{"compound": "orthorhombic CaH4Pt", "space_group": "Immm, No. 71", "method": "TPSS", "volume per atom [A^3/atom]": 10.7}
{"compound": "Al2In3Ga3N8", "space_group": "P3m1", "method": "PET-MAD-S 1.6 (machine-learned potential)", "volume per atom [A^3/atom]": 12.7}
{"compound": "hexagonal diamond Si", "space_group": "P6_3/mmc, No. 194", "system": "+1.5% biaxial strain in the (10-10) plane", "experiment": "unstrained Si (Fd-3m): volume = 20.02 Å³/atom (diffraction)", "method": "modified Tersoff (force field)", "volume per atom [A^3/atom]": 20.5}
{"compound": "In4BP5", "space_group": "R3m", "method": "r²SCAN", "volume per atom [A^3/atom]": 23.0}
{"compound": "Mo2SnC", "space_group": "P-6m2", "method": "r²SCAN", "volume per atom [A^3/atom]": 14.5}
{"compound": "trigonal ordered Ga0.5Al0.5P0.75As0.25", "space_group": "P3m1, No. 156", "method": "r²SCAN+rVV10", "volume per atom [A^3/atom]": 20.9}
{"compound": "hexagonal Mo3NbRu4", "space_group": "P-6m2, No. 187", "method": "OFR2", "volume per atom [A^3/atom]": 14.7}
{"compound": "CHf2Pb MAX phase", "system": "-0.75% biaxial strain in the (0001) plane", "method": "PET-MAD-S 1.6 (machine-learned potential)", "volume per atom [A^3/atom]": 17.7}
{"compound": "Ta3VW4", "space_group": "P4/mmm", "method": "GGA-PBEsol", "volume per atom [A^3/atom]": 16.0}
{"compound": "Na2SrSiO4", "space_group": "I-42m", "method": "r²SCAN", "volume per atom [A^3/atom]": 13.1}
{"compound": "trigonal C6CrSi2W3", "space_group": "P3m1, No. 156", "method": "GGA-PBEsol", "volume per atom [A^3/atom]": 11.5}
{"compound": "monoclinic ordered LiGaSe1.5Te0.5", "space_group": "C2, No. 5", "system": "+2% biaxial strain in the (010) plane", "method": "r²SCAN", "volume per atom [A^3/atom]": 25.4}